ordered Si0.5Ge0.5 (Cm), (010) surface plane, slab thickness 4.0 Å, H-passivated
functional: LDA
valence band maximum below the vacuum level: 4.9 eV

ordered Sn0.5Si0.5SSe (Pm), sheet, layer count 1
functional: PBE+D3(BJ)
remark: doubtful
valence band maximum below the vacuum level: 5.6 eV

In2Ga2AlAs5 (R3m), (11-20) surface, 8.3 Å film
functional: PBEsol
valence band maximum below the vacuum level: 5.1 eV

cadmium titanium chloride CdTiCl6 (C2), sheet, 2-layer
functional: PBE+D3(BJ)
valence band maximum below the vacuum level: 7.8 eV

ordered Sn0.25Si0.75 (Fmm2), (010) surface plane, slab thickness 9.6 Å, H-passivated
functional: PBE
valence band maximum below the vacuum level: 4.5 eV

GeSb2Te4, neutral vacant tellurium site (next to 3 Ge and 3 Sb) in a sheet, 28 atoms per supercell
functional: WC
remark: doubtful
valence band maximum below the vacuum level: 4.3 eV

vacancy-ordered double perovskite Rb2TeCl6 (Fm-3m), (111) surface, 12.2 Å film
functional: r2SCAN
valence band maximum below the vacuum level: 6.4 eV

ordered Cd0.4Zn0.6S (R3m), (11-20) surface plane, t_film = 6.0 Å
functional: PBE
valence band maximum below the vacuum level: 6.1 eV

In3As2Sb (P3m1), (11-20) surface plane, t_film = 6.6 Å
functional: PBEsol
valence band maximum below the vacuum level: 4.8 eV

ordered Ga0.8Al0.2Sb (R3m), (11-20) surface plane, t_film = 6.6 Å
functional: PBEsol+D3
valence band maximum below the vacuum level: 4.6 eV

Li2CaGeO4 (I-42m), (100) surface plane, t_film = 5.1 Å
functional: PBEsol
valence band maximum below the vacuum level: 6.9 eV

GaAl2PAs2 (P3m1), (11-20) surface, 7.9 Å film
functional: rev-vdW-DF2
valence band maximum below the vacuum level: 5.5 eV

Ge2Si (P3m1), (11-20) surface plane, slab thickness 7.9 Å, H-passivated
functional: PBEsol
valence band maximum below the vacuum level: 4.5 eV

Ruddlesden-Popper Ba2PbO4 (I4/mmm), (001) surface plane, t_film = 6.6 Å
functional: PBEsol
valence band maximum below the vacuum level: 3.8 eV

beta-Si3N4, (0001) surface plane, t_film = 5.9 Å
functional: LDA
valence band maximum below the vacuum level: 6.6 eV

ordered Sn0.25Ge0.75Se, sheet
functional: revTPSS
remark: doubtful
valence band maximum below the vacuum level: 4.5 eV

beta-GaSe (P63/mmc), sheet, 2-layer
functional: r²SCAN+D3(BJ)
valence band maximum below the vacuum level: 5.7 eV
observed: GaSe (P-6m2): ionisation energy 5.4 eV (ultraviolet photoemission in ultrahigh vacuum)

ordered Cd0.5Zn0.5Te (P3m1), (11-20) surface plane, t_film = 4.4 Å
functional: PBEsol
valence band maximum below the vacuum level: 5.6 eV

In2AlAsSb2 (Imm2), (010) surface plane, t_film = 19.8 Å
functional: r²SCAN+D3(BJ)
valence band maximum below the vacuum level: 4.8 eV

cadmium mercury zinc selenide CdHg4ZnSe6 (Cm), (010) surface plane, t_film = 6.4 Å
functional: PBE+D3(BJ)
valence band maximum below the vacuum level: 5.5 eV

MgGeO3 (C2/m), (100) surface, 21.3 Å film
functional: PBEsol
valence band maximum below the vacuum level: 6.6 eV

Janus SnSSe (P3m1), sheet, 4-layer
functional: PBE+D3(BJ)
remark: doubtful
valence band maximum below the vacuum level: 5.5 eV

ordered Cd0.2Hg0.2Zn0.6S (R3m), (11-20) surface plane, t_film = 7.8 Å
functional: PBE
valence band maximum below the vacuum level: 6.0 eV

scandium gallium zinc oxide ScGaZnO4 (R3m), (11-20) surface plane, t_film = 4.9 Å
functional: PBEsol
valence band maximum below the vacuum level: 5.8 eV